{"formula": "CaZnOTe", "sg": "P63mc, no. 186", "xc": "MS0", "computed band gap [eV]": 2.00}
{"formula": "Mg4AuGa", "sg": "I422, no. 97", "case": "on the lattice of Mg4CuGa", "xc": "HSE06", "computed band gap [eV]": 0.00}
{"formula": "ScAgSe2", "sg": "R3m, no. 160", "case": "+3% uniaxial strain along [0001]", "xc": "HSE06", "computed band gap [eV]": 1.63}
{"formula": "BaZrSiO5", "sg": "C2/c, no. 15", "xc": "vdW-DF", "computed band gap [eV]": 3.82}
{"formula": "Bi2AsSeS", "sg": "C2/m, no. 12", "xc": "r2SCAN+D4", "computed band gap [eV]": 0.50}
{"formula": "Ge2BiSbSe5", "sg": "Cm, no. 8", "xc": "HSE06", "computed band gap [eV]": 0.36}
{"formula": "ZnIn2SnO6", "sg": "R-3, no. 148", "xc": "DD-RSH-CAM", "computed band gap [eV]": 4.14}
{"formula": "LaZnSbN", "sg": "R3m", "xc": "HSE06", "computed band gap [eV]": 0.00}
{"formula": "Pb4Cd2S3Se3", "sg": "C2/m", "case": "+0.75% uniaxial strain along [010]", "xc": "M06-HF", "computed band gap [eV]": 5.61}
{"formula": "BaHgSe2", "sg": "Amm2, no. 38", "case": "-1% uniaxial strain along [100]", "xc": "r2SCAN+D3(BJ)+SOC", "computed band gap [eV]": 1.55, "experiment": "unstrained BaHgSe2 (Pmc21): band gap = 1.56 eV (optical diffuse reflectance spectroscopy)"}
{"formula": "Ga2Al4P5As", "sg": "P3m1, no. 156", "xc": "r2SCAN", "computed band gap [eV]": 1.68}
{"formula": "In3NAs2", "sg": "P3m1, no. 156", "xc": "PBEsol", "computed band gap [eV]": 0.00}
{"formula": "Mg2BN2Br", "sg": "C2/c, no. 15", "case": "at 2 GPa", "xc": "B3LYP", "computed band gap [eV]": 5.20}
{"formula": "NaSe", "sg": "Cmce, no. 64", "xc": "B3LYP", "computed band gap [eV]": 2.27}
{"formula": "YCuO2", "sg": "C2/m", "xc": "HSE06", "computed band gap [eV]": 3.91, "experiment": "YCuO2 (phase not stated): optical gap = 3.5 eV"}
{"formula": "Heusler TiCu2Al", "case": "+1.5% uniaxial strain along [110]", "xc": "PBEsol", "computed band gap [eV]": 0.00}
{"formula": "Y4ZrNbZn6", "sg": "C2/m, no. 12", "xc": "HSE06", "computed band gap [eV]": 0.00}
{"formula": "HfZrSn2S8", "sg": "C2/m, no. 12", "xc": "HSE06", "computed band gap [eV]": 1.18}
{"formula": "alpha-AgGaO2", "sg": "R-3m", "case": "+1% uniaxial strain along [11-20]", "xc": "DD-r2SCANH", "computed band gap [eV]": 2.48, "experiment": "unstrained AgGaO2 (α, delafossite, R-3m): band gap = 2.38 eV"}
{"formula": "Cd4ZnS4Te", "sg": "Imm2", "xc": "HSE06", "computed band gap [eV]": 1.27}
{"formula": "Ca2ZnNi2", "sg": "C2/m, no. 12", "xc": "LDA", "computed band gap [eV]": 0.00}
{"formula": "SrNbNO2", "sg": "Ima2, no. 46", "xc": "DD-RSH-CAM+SOC", "computed band gap [eV]": 3.33, "experiment": "SrNbNO2 (alloy, I4/mcm): band gap = 1.9 eV (optical absorption edge)"}
{"formula": "HfZrTi2Ni4Ge4", "sg": "Pm, no. 6", "xc": "HISS", "computed band gap [eV]": 0.76}
{"formula": "wurtzite BeO", "case": "at 4 GPa", "xc": "HSE06", "computed band gap [eV]": 9.72, "experiment": "BeO (P63mc) at ambient pressure: band gap = 10.6 eV"}
{"formula": "SrGeV2O8", "sg": "P-3, no. 147", "xc": "rMGGAC", "computed band gap [eV]": 3.78}
{"formula": "Ba2Ca2IBr7", "sg": "Cm, no. 8", "xc": "HSE06+D3(BJ)", "computed band gap [eV]": 4.75}
{"formula": "LiIrIn2", "sg": "Fm-3m, no. 225", "xc": "LDA (VWN)", "computed band gap [eV]": 0.00}
{"formula": "As2Se3", "sg": "R-3m", "case": "+2.4% biaxial strain in the (0001) plane", "xc": "HSE06+D3", "computed band gap [eV]": 0.63, "experiment": "unstrained As2Se3 (P21/c): band gap = 1.99 eV (single crystal, 10 K, electroabsorption)"}
{"formula": "ScInN2", "sg": "Pmma, no. 51", "xc": "SCAN+rVV10", "computed band gap [eV]": 1.25}
{"formula": "GaAlAs2Sb4", "sg": "Cm, no. 8", "xc": "HSE06", "computed band gap [eV]": 0.00}
{"formula": "TiMnIrSn", "sg": "F-43m, no. 216", "xc": "HSE12", "computed band gap [eV]": 1.57}
{"formula": "K2AgAs", "sg": "Cmcm", "xc": "HLE16", "computed band gap [eV]": 1.89}